Calculated properties

Calculations on GeS3 [C2/m, no. 12] with r2SCAN+rVV10 yield a V/N of 25.8 Å^3/atom.
With r2SCAN+rVV10, we obtain for SnZrSiO6 [Cm, no. 8] a V/N of 11.5 Å^3/atom.
In the lab, BeAu (P213) shows a volume of 12.71 Å³/atom (diffraction). With r²SCAN, we obtain for B20 BeAu a V/N of 12.9 Å^3/atom.
With r²SCAN, we obtain for VAlIn2O6 [P-6m2, no. 187] a V/N of 11.3 Å^3/atom.
Calculations on WTl2O6 [Pbca, no. 61] with r²SCAN yield a V/N of 13.3 Å^3/atom.
Calculations on W2NiO7 [Cc, no. 9] with r2SCAN+U+rVV10 yield a V/N of 11.0 Å^3/atom.
Calculations on ZrErSbO5 [C2/m, no. 12] with r2SCAN+rVV10 yield a V/N of 13.4 Å^3/atom.
With r²SCAN, we obtain for Ni2PdCu2 [I4/mmm] a V/N of 11.8 Å^3/atom.
Calculations on NiMnTi2N4 [Pc] with r²SCAN yield a V/N of 9.6 Å^3/atom.
With r²SCAN, we obtain for Zn4Pd3Co2 [P4/nmm, no. 129] a V/N of 13.3 Å^3/atom.
Calculations on ordered Sn0.8Si0.2 [P-3, no. 147] with r²SCAN yield a V/N of 31.9 Å^3/atom.
Calculations on Au5La3Si2 [P-6m2, no. 187] with r²SCAN yield a V/N of 23.2 Å^3/atom.
Calculations on Nb5Ru3Cd8O28 [C2, no. 5] with r²SCAN yield a V/N of 12.4 Å^3/atom.
Calculations on Bi2Ba2OSe4 [Pnma, no. 62] with r²SCAN yield a V/N of 30.5 Å^3/atom.
With r2SCAN+rVV10, we obtain for AlN2O6F [P-1, no. 2] a V/N of 10.8 Å^3/atom.
With r²SCAN, we obtain for ZnCu2Ge2 [P-3m1, no. 164] a V/N of 16.5 Å^3/atom.
Calculations on NiScSb [F-43m, no. 216] with r²SCAN yield a V/N of 20.8 Å^3/atom.
With r²SCAN, we obtain for osmium dinitride [R-3, no. 148] a V/N of 9.4 Å^3/atom.
Calculations on NbMg2N3 [Ccc2, no. 37] with r²SCAN yield a V/N of 15.2 Å^3/atom.
Calculations on ZnTi2GeS6 [Pm] with r2SCAN+rVV10 yield a V/N of 19.7 Å^3/atom.
With r2SCAN+U, we obtain for VLuO3 [Pnma, no. 62] a V/N of 10.9 Å^3/atom.
In experiments on AlPO4 (P3221), the volume is 12.88 Å³/atom (298 K, diffraction). With r²SCAN, we obtain for aluminum phosphate [Pnma, no. 62] a V/N of 10.1 Å^3/atom.
Calculations on Co2Fe2B [P21/m, no. 11] with r²SCAN yield a V/N of 10.0 Å^3/atom.
With r²SCAN, we obtain for Al8Fe7 [P4/mmm, no. 123] a V/N of 13.1 Å^3/atom.
With r²SCAN, we obtain for Bi8Ca21Br18 [Fm-3m, no. 225] a V/N of 35.1 Å^3/atom.
Experimentally, Mg2P2O7 (P21/c) has a volume of 10.82 Å³/atom (296 K, diffraction). Calculations on alpha-Mg2P2O7 [P21/c] with r²SCAN yield a V/N of 10.9 Å^3/atom.
With r2SCAN+U+rVV10, we obtain for TiSbO2 [C2/c, no. 15] a V/N of 16.2 Å^3/atom.
With r²SCAN, we obtain for Fe2CoCa2N3 [Pccn, no. 56] a V/N of 14.3 Å^3/atom.
With r2SCAN+U, we obtain for VCuKF7 [C2/c, no. 15] a V/N of 14.3 Å^3/atom.
Calculations on Cu4Si3 [I-4m2, no. 119] with r²SCAN yield a V/N of 14.1 Å^3/atom.
Calculations on Mn3Ni8Al5 [Pm-3m] with r²SCAN yield a V/N of 11.9 Å^3/atom.
With r²SCAN, we obtain for Al2Mn3CrB4 [Pmm2, no. 25] a V/N of 9.5 Å^3/atom.